Calculated properties

orthorhombic Ag11CuSn3Sb in Pmm2 / r²SCAN / lattice constant a: 4.783 Å / lattice constant b: 11.87 Å / lattice constant c: 5.239 Å
Y2Pt3ZnGa4 in C222, Ni substituting for Pt (4-fold site), 1 in 9 / GGA-PBEsol / substitution energy: 0.94 eV
orthorhombic Ca2IrRhZn4 in Amm2 / HSEsol+SOC (remark: doubtful: the cell and its end members may not have kept one structure) / energy of mixing from CaRhZn2 and CaIrZn2 in the Cmcm structure: -2.363 meV/atom
rhombohedral Al5B2N7 in R3m / LAK / calculated widest gap near the Fermi level: 3.621 eV / calculated gap between filled and empty levels: 3.621 eV
orthorhombic AgCNS in Pnnm, Se incorporated on the N sublattice (Se_N), 1 in every 8 substituted / HSE / calculated widest gap near the Fermi level: 1.944 eV / calculated gap between filled and empty levels: 1.944 eV / net spin moment of the cell: 1 μB / largest spin moment on one atom: 0.373 μB [lab value: AgCNS (C2/c): band gap 3.4 eV (powder, nanostructure, diffuse reflectance)]
orthorhombic Fe3RuAl12 in Amm2 / SevenNet-0 (machine-learned potential) / highest zone-centre vibration of the computed cell: 340.1 cm⁻¹ / energy of mixing from FeAl3 and RuAl3 in the P42/mnm structure: -15.79 meV/atom
tetragonal Nb4CrN5 in I4/m, (100) slab, 3.4 Å slab / r²SCAN (remark: doubtful: the result may have an error that comes from the set-up or the analysis) / largest spin moment on one atom: 2.856 μB
monoclinic Sb2SeTe2 in P21/m, free-standing 2D crystal, 1 layer thick / HSE12s / calculated smallest direct gap: 1.253 eV [lab value: bulk Sb2SeTe2 (alloy, R-3m): band gap 0.38 eV (4.2 K, infrared transmission)]
BaSrBiAt in R3m / GGA-PBEsol / mean electron mass: 0.13 electron masses
Mg4Rh3Cu in I4/mmm, (100) surface, 6.6 Å film / HISS (remark: doubtful: it includes the strain energy of another functional's geometry) / surface energy: 1.58 J/m²
trigonal MgCd4Hg3S8 in P3m1, neutral vacancy on the Cd sublattice (V_Cd) (site 2 of 4), pure-element reservoirs, 48-atom supercell / SevenNet-l3i5 (machine-learned potential) / defect formation energy: 2.95 eV
monoclinic Pb3Zn2S5 in C2/m / CAM-B3LYP / calculated widest gap near the Fermi level: 3.706 eV / calculated gap between filled and empty levels: 3.706 eV
CdHg2ZnTe4 in P-42m, Mg substituting for Zn, 1 in 4 / DFT-LDA (remark: doubtful: it includes the strain energy of another functional's geometry) / substitution energy: -1.13 eV
monoclinic Cs4Re6Se13 in C2/c / SCAN (remark: doubtful: it includes the strain energy of another functional's geometry) / energy of formation: -0.74 eV per atom
orthorhombic La2Pd4ZnAl3 in C222, Ge incorporated on the Al sublattice (Ge_Al) (4-fold site), 1 in every 9 substituted / HSE (remark: doubtful: it relaxed to a cell whose proportions differ from the given one's by over 8%) / substitution energy: -0.21 eV
Mg4La2PdPt in Amm2 / LDA (VWN) / density of states within about 0.4 eV of the Fermi level: 0.600 states/eV per atom
trigonal Ru2CoNi3 in P3m1 / r²SCAN / net moment: 0.68 μB per atom
triclinic Rh6Sn6SbS5 in P-1, intermediate pair / DFT-LDA (remark: doubtful: it includes the strain energy of another functional's geometry) / interaction energy of the pair (negative for attraction): 0.126 eV
hexagonal Hf2ZnC in P63/mmc, (10-10) slab, 5.6 Å slab / GGA-PBEsol / surface energy: 2.10 J/m²
monoclinic CoPt4Ni3Si4 in Pm, neutral vacancy on the Pt sublattice (V_Pt) (12-fold site), periodic cell with 24 atoms / r²SCAN / mean outward shift of the defect site's first shell of neighbours: -0.104 Å / largest shift of a host atom: 0.190 Å
tetragonal Sr2AgZn in P4/mmm, neutral Ag interstitial (Ag_i), periodic cell with 32 atoms / r²SCAN / largest shift of a host atom: 1.301 Å
tetragonal La2ZnIn in P4/mmm, neutral vacancy on the In sublattice (V_In), periodic cell with 32 atoms / vdW-DF / density of states within about 0.4 eV of the Fermi level: 0.946 states/eV per atom
TiPt9Pd2 in P4/mmm, neutral Pd vacancy, 24-atom cell, from the pure elements / r²SCAN / defect formation energy: 0.76 eV
2H-AgAlO2, Cr incorporated on the Ag sublattice (Cr_Ag), 1 in every 8 substituted / PBEsol+SOC / net spin moment of the cell: 4.99 μB / largest spin moment on one atom: 3.833 μB / largest orbital moment on one atom, in size: 0.016 μB